DFT results

Q: What does GGA-PBEsol give for Zn<sub>4</sub>HfSrSb<sub>4</sub> [P2/m]?
A: The calculated density is 7.294 g/cc, the average distance from each atom to its closest neighbor is 2.764 Å, the length of lattice vector a is 6.774 Å, the length of lattice vector b is 4.772 Å, the unit-cell edge length c is 7.149 Å and the conventional-cell β is 91.73 deg.

Q: What does GGA-PBEsol give for BiNaTe<sub>2</sub> [R3m]?
A: The calculated density is 5.062 g/cc, the average distance from each atom to its closest neighbor is 2.934 Å, the length of lattice vector a is 5.247 Å, the unit-cell edge length c is 20.11 Å and the mean distance d<sub>avg</sub> of the 4 nearest atoms from the Na site is 3.067 Å.

Q: What does r²SCAN give for NaCdBO3 [C2/c]?
A: The calculated density is 4.541 g/cc, the average distance from each atom to its closest neighbor is 1.723 Å, the length of lattice vector a is 5.137 Å, the length of lattice vector b is 9.266 Å, the unit-cell edge length c is 6.148 Å and the conventional-cell β is 103.9 deg.

Task: estimate the GGA-PBE result for In<sub>2</sub>NSb [R3m].
Answer: calculated density 6.106 g/cc, average distance from each atom to its closest neighbor 2.375 Å, length of lattice vector a 3.971 Å, unit-cell edge length c 21.83 Å and mean distance d<sub>avg</sub> of the 4 nearest atoms from the Sb site 2.847 Å

Task: estimate the GGA-PBE result for FeSc<sub>3</sub>BC<sub>3</sub> [Cm].
Answer: calculated density 4.246 g/cc, average distance from each atom to its closest neighbor 1.883 Å, length of lattice vector a 12.96 Å, length of lattice vector b 3.408 Å, unit-cell edge length c 4.467 Å and conventional-cell β 109.6 deg

Q: What does GGA-PBEsol give for Zr<sub>2</sub>Pb<sub>3</sub>Se<sub>7</sub> [I4/mmm]?
A: The calculated density is 6.812 g/cc, the average distance from each atom to its closest neighbor is 2.710 Å, the length of lattice vector a is 5.184 Å, the unit-cell edge length c is 24.61 Å and the mean first-shell distance at the Se site is 2.611 Å.

Q: What does PBE+D3(BJ) give for Hf<sub>3</sub>S<sub>4</sub>Se<sub>2</sub> [P-3m1] (ordered P-3m1 structure with 33% unlike-atom pairs)?
A: The calculated density is 6.764 g/cc, the average distance from each atom to its closest neighbor is 2.565 Å, the length of lattice vector a is 3.638 Å and the unit-cell edge length c is 17.60 Å.

Task: estimate the GGA-PBE result for Co<sub>3</sub>Cu<sub>2</sub>Ru [P3m1].
Answer: calculated density 9.442 g/cc, average distance from each atom to its closest neighbor 2.503 Å, length of lattice vector a 2.574 Å, unit-cell edge length c 12.41 Å and mean distance d<sub>avg</sub> of the 12 nearest atoms from the Cu site 2.590 Å

Task: estimate the GGA-PBE result for KBiSn2O6 [C2/m].
Answer: calculated density 5.188 g/cc, average distance from each atom to its closest neighbor 2.106 Å, length of lattice vector a 11.83 Å, length of lattice vector b 5.720 Å, unit-cell edge length c 5.975 Å and conventional-cell β 113.0 deg

Task: estimate the LDA result for SnInCu [Cm].
Answer: calculated density 8.072 g/cc, average distance from each atom to its closest neighbor 2.689 Å, length of lattice vector a 14.62 Å, length of lattice vector b 4.438 Å, unit-cell edge length c 6.235 Å and conventional-cell β 115.0 deg

Q: What does GGA-PBEsol give for ordered SrZr<sub>0.5</sub>Ti<sub>0.5</sub>O<sub>3</sub> [P4/mmm]?
A: The calculated density is 5.246 g/cc, the average distance from each atom to its closest neighbor is 2.134 Å, the length of lattice vector a is 4.030 Å, the unit-cell edge length c is 7.998 Å and the mean distance d<sub>avg</sub> of the 12 nearest atoms from the Sr site is 2.843 Å.

Q: What does GGA-PBE give for scheelite-type HfGeO<sub>4</sub>?
A: The calculated density is 8.175 g/cc, the average distance from each atom to its closest neighbor is 1.862 Å and the length of lattice vector a is 4.910 Å.
In the lab, HfGeO4 (I41/a) shows a = 4.862, c = 10.497 Å.

Q: What does GGA-PBEsol give for ZnLiN [F-43m] ((110) in-plane biaxial strain of -0.8%)?
A: The calculated density is 5.055 g/cc, the average distance from each atom to its closest neighbor is 2.087 Å, the smallest first-neighbour distance of nitrogen is 2.086 Å, the maximum first-shell bond length around nitrogen is 2.106 Å and the strain perpendicular to the (110) plane is 0.446 %.
In the lab, unstrained ZnLiN (antifluorite type, F-43m) shows a density of 4.61 g/cm³.

Q: What does r²SCAN give for LuLa<sub>5</sub>O<sub>9</sub> [Cm]?
A: The calculated density is 7.053 g/cc, the average distance from each atom to its closest neighbor is 2.332 Å, the length of lattice vector a is 13.74 Å, the length of lattice vector b is 3.935 Å, the unit-cell edge length c is 9.105 Å and the conventional-cell β is 104.2 deg.

Task: estimate the GGA-PBE result for NiMnSb [I-4m2] (remark: not the ground state).
Answer: calculated density 7.503 g/cc, average distance from each atom to its closest neighbor 2.567 Å, length of lattice vector a 4.208 Å, unit-cell edge length c 5.884 Å and mean distance d<sub>avg</sub> of the 8 nearest atoms from the Ni site 2.567 Å
In experiments on NiMnSb (C1_b half-Heusler, F-43m), the density is 7.53 g/cm³.

Q: What does GGA-PBE give for NbTaHfN<sub>3</sub> [I4mm]?
A: The calculated density is 12.27 g/cc, the average distance from each atom to its closest neighbor is 2.187 Å, the length of lattice vector a is 3.148 Å, the unit-cell edge length c is 13.50 Å and the mean distance d<sub>avg</sub> of the 6 nearest atoms from the Ta site is 2.245 Å.

Task: estimate the r²SCAN result for Pb9Si7 [Cm].
Answer: calculated density 6.873 g/cc, average distance from each atom to its closest neighbor 2.643 Å, length of lattice vector a 8.921 Å, length of lattice vector b 8.871 Å, unit-cell edge length c 12.59 Å and conventional-cell β 90.52 deg

Task: estimate the rev-vdW-DF2 result for MoVSe4 [P-6m2].
Answer: calculated density 6.318 g/cc, average distance from each atom to its closest neighbor 2.516 Å, length of lattice vector a 3.311 Å, unit-cell edge length c 12.81 Å and mean distance d<sub>avg</sub> of the 3 nearest atoms from the Se site 2.516 Å

Q: What does PBE+D3(BJ) give for ReNbS<sub>2</sub>Se<sub>2</sub> [R3m]?
A: The calculated density is 7.475 g/cc, the average distance from each atom to its closest neighbor is 2.468 Å, the length of lattice vector a is 3.318 Å, the unit-cell edge length c is 35.02 Å and the mean distance d<sub>avg</sub> of the 6 nearest atoms from the Nb site is 2.518 Å.

Task: estimate the rev-vdW-DF2 result for ordered WSnSe<sub>0.5</sub>Te<sub>3.5</sub> [Pm].
Answer: calculated density 7.563 g/cc, average distance from each atom to its closest neighbor 2.715 Å, length of lattice vector a 7.537 Å, length of lattice vector b 3.660 Å, unit-cell edge length c 12.93 Å and conventional-cell β 103.8 deg

Q: What does GGA-PBE give for Bi<sub>2</sub>NiAu [P-3m1]?
A: The calculated density is 12.09 g/cc, the average distance from each atom to its closest neighbor is 2.773 Å, the length of lattice vector a is 4.410 Å, the unit-cell edge length c is 5.495 Å and the mean distance d<sub>avg</sub> of the 8 nearest atoms from the Au site is 2.937 Å.

Task: estimate the GGA-PBE result for ZnO [P4<sub>2</sub>/mmc].
Answer: calculated density 5.413 g/cc, average distance from each atom to its closest neighbor 2.034 Å, length of lattice vector a 3.035 Å, unit-cell edge length c 5.420 Å and mean distance d<sub>avg</sub> of the 4 nearest atoms from the Zn site 2.034 Å
Measurements on ZnO (P63mc) find a density of 5.606 g/cm³ (bulk).

Q: What does GGA-PBE give for AlSc2N3 [I4/mmm]?
A: The calculated density is 4.122 g/cc, the average distance from each atom to its closest neighbor is 2.102 Å, the length of lattice vector a is 3.129 Å, the unit-cell edge length c is 13.07 Å and the mean distance d<sub>avg</sub> of the 6 nearest atoms from the Al site is 2.169 Å.

Q: What does GGA-PBEsol give for Sn<sub>2</sub>Lu<sub>2</sub>O<sub>7</sub> [C2/m]?
A: The calculated density is 6.838 g/cc, the average distance from each atom to its closest neighbor is 1.995 Å, the length of lattice vector a is 6.738 Å, the length of lattice vector b is 9.488 Å, the unit-cell edge length c is 5.419 Å and the conventional-cell β is 101.4 deg.

Task: estimate the GGA-PBEsol result for C [Ia-3].
Answer: calculated density 3.616 g/cc, average distance from each atom to its closest neighbor 1.455 Å, length of lattice vector a 4.452 Å and mean distance d<sub>avg</sub> of the 4 nearest atoms from the C site 1.579 Å
Measurements on C (phase not stated) find a density of 3.51 g/cm³.

Q: What does GGA-PBE give for Al<sub>2</sub>ScYO<sub>6</sub> [P-3m1]?
A: The calculated density is 4.174 g/cc, the average distance from each atom to its closest neighbor is 1.937 Å, the length of lattice vector a is 3.359 Å, the unit-cell edge length c is 11.56 Å and the mean distance d<sub>avg</sub> of the 6 nearest atoms from the Sc site is 2.165 Å.

Task: estimate the GGA-PBE result for ordered NiPtGe<sub>0.5</sub>Si<sub>1.5</sub> [Pm].
Answer: calculated density 9.728 g/cc, average distance from each atom to its closest neighbor 2.350 Å, length of lattice vector a 5.472 Å, length of lattice vector b 3.491 Å, unit-cell edge length c 5.938 Å and conventional-cell β 90.36 deg

Q: What does GGA-PBEsol give for TaVO<sub>4</sub> [Cmc2<sub>1</sub>]?
A: The calculated density is 7.177 g/cc, the average distance from each atom to its closest neighbor is 1.937 Å, the length of lattice vector a is 3.518 Å, the length of lattice vector b is 15.97 Å, the unit-cell edge length c is 4.876 Å and the mean distance d<sub>avg</sub> of the 7 nearest atoms from the V site is 2.122 Å.

Task: estimate the GGA-PBE result for Fe2PI [R-3m].
Answer: calculated density 6.398 g/cc, average distance from each atom to its closest neighbor 2.468 Å, length of lattice vector a 3.689 Å, unit-cell edge length c 17.81 Å and mean distance d<sub>avg</sub> of the 3 nearest atoms from the Fe site 2.284 Å

Task: estimate the GGA-PBEsol result for Ag<sub>2</sub>Mg<sub>3</sub>Se<sub>4</sub> [P-43m].
Answer: calculated density 4.498 g/cc, average distance from each atom to its closest neighbor 2.621 Å, length of lattice vector a 6.066 Å and mean distance d<sub>avg</sub> of the 5 nearest atoms from the Se site 2.630 Å

Q: What does GGA-PBE give for WMo3N4 [P2/m] (remark: doubtful: the cells may differ in a second way, such as a distortion that only some of them made, so their differences needn't come from the stated change)?
A: The calculated density is 10.82 g/cc and the average distance from each atom to its closest neighbor is 2.177 Å.

Task: estimate the GGA-PBE result for ordered K<sub>0.5</sub>Na<sub>0.5</sub>ZnF<sub>3</sub> [Fm-3m] ([001] axis strained uniaxially by +3%).
Answer: calculated density 3.655 g/cc, average distance from each atom to its closest neighbor 2.216 Å, smallest first-neighbour distance of potassium 2.874 Å, maximum first-shell bond length around potassium 2.929 Å and mean transverse strain ε<sub>trans</sub> -0.770 %